Formula  Space group  System  experiment  Theory  Remark  Result
BaRuO3  P63mc  +1.5% biaxial strain in the (10-10) plane  unstrained BaRuO3 (R-3m): volume 13.78 Å³/atom (diffraction)  GGA-PBEsol  -  atomic volume 14.6 Å³/atom
arsenic dioxide  Pmna  -  AsO2 (Pnma): volume 13.63 Å³/atom (diffraction)  vdW-DF-C09  doubtful: it relaxed to a cell whose proportions differ from the given one's by over 8%  atomic volume 13.9 Å³/atom
AgAlS2  R3m  -  AgAlS2 (I-42d): band gap 3.13 eV (single crystal, room-temperature gap)  HSEsol  -  calculated VBM–CBM gap 2.62 eV
Nb  Fm-3m  -  -  GGA-PBEsol  -  density of electronic states g(E) within roughly 0.2 eV on either side of the Fermi level 1.471 states/eV per atom; ⟨vF⟩ 5.229 10⁵ m/s
Nb3TaC3  R3m  -  -  GGA-PBEsol  -  formation energy from the elements -0.63 eV/atom
TiVSn2S8  P2/m  (001) plane strained biaxially by +1%  -  HSE06+D3(BJ)  -  largest atomic spin magnetic moment 1.063 μB
ZrSiC2  P63mc  -  -  PET-OMat-S (machine-learned potential)  -  lowest zone-center optical phonon frequency (negative if imaginary) 52.88 cm-1
AgHg5Cu  I4mm  -  -  GGA-PBEsol  -  ρ 14.21 g/cm³; ⟨dNN⟩ 2.893 Å; cell parameter a 3.021 Å; unit-cell parameter c 30.07 Å; mean distance d_avg of the 12 nearest atoms from the Hg site 3.075 Å
Y2ScInP4  I-4m2  -  -  r²SCAN  -  atomic volume 21.7 Å³/atom
TaNbNi2Si2  Pmn21  at 4 GPa  -  HSE  -  atomic volume 13.0 Å³/atom
scandium(III) telluride  Fddd  -  volume 29.41 Å³/atom (298 K, diffraction)  r²SCAN  -  atomic volume 30.4 Å³/atom
zirconium monosulfide  P63mc  -  ZrS (P4/nmm): volume 19.88 Å³/atom (diffraction)  GGA-PBEsol  -  atomic volume 20.9 Å³/atom
V2Cu  P-3m1  -  -  HSE  doubtful: it includes the strain energy of another functional's geometry  formation energy from the elements 0.25 eV/atom
Cr3Ni5  Cmmm  -  -  MEAM (force field)  without LO-TO splitting  top zone-centre optical mode 260 cm-1
TiNbZn4  F-43m  (001) plane strained biaxially by -3%  -  LDA  -  density of electronic states g(E) within roughly 0.2 eV on either side of the Fermi level 1.074 states/eV per atom
TlGeTe3  P21/m  -  -  GGA-PBEsol  doubtful: the cell's symmetry or starting geometry may have kept it from a lower structure  atomic volume 29.3 Å³/atom
gamma-lead tetragermanate  -  -  volume 12.59 Å³/atom (diffraction)  r2SCAN+rVV10  -  atomic volume 12.6 Å³/atom
Mn2Fe3Zn3  Pmmm  -  -  MACE-MPA-0 (machine-learned potential)  without LO-TO splitting  top zone-centre optical mode 242 cm-1
InGaAl4As4P2  Cm  -  -  GGA-PBEsol  -  atomic volume 22.8 Å³/atom
Nd2FeCoO6  P4/mmm  at 15 GPa  -  GGA-PBEsol  -  cell parameter a 3.680 Å; unit-cell parameter c 7.294 Å; ρ 8.393 g/cm³; ⟨dNN⟩ 1.975 Å; shortest Fe nearest-neighbour distance 1.833 Å; longest Fe–neighbour distance in the first coordination sphere 1.840 Å
HfTaS2Se2  C2/m  -  -  r2SCAN+D3(BJ)  -  cell parameter a 13.57 Å; unit cell dimension b 3.530 Å; unit-cell parameter c 6.148 Å; ρ 7.244 g/cm³; ⟨dNN⟩ 2.529 Å; conventional-cell β 115.2 deg
Sr3Pb3N2Bi2  P-3m1  at 1 GPa  -  r²SCAN  -  atomic volume 27.5 Å³/atom
PbZn3Se3Te  Pmm2  -  -  r²SCAN  -  atomic volume 27.8 Å³/atom
Hg4SSeTe2  I-4  +0.8% biaxial strain in the (100) plane  -  N12  -  atomic volume 31.5 Å³/atom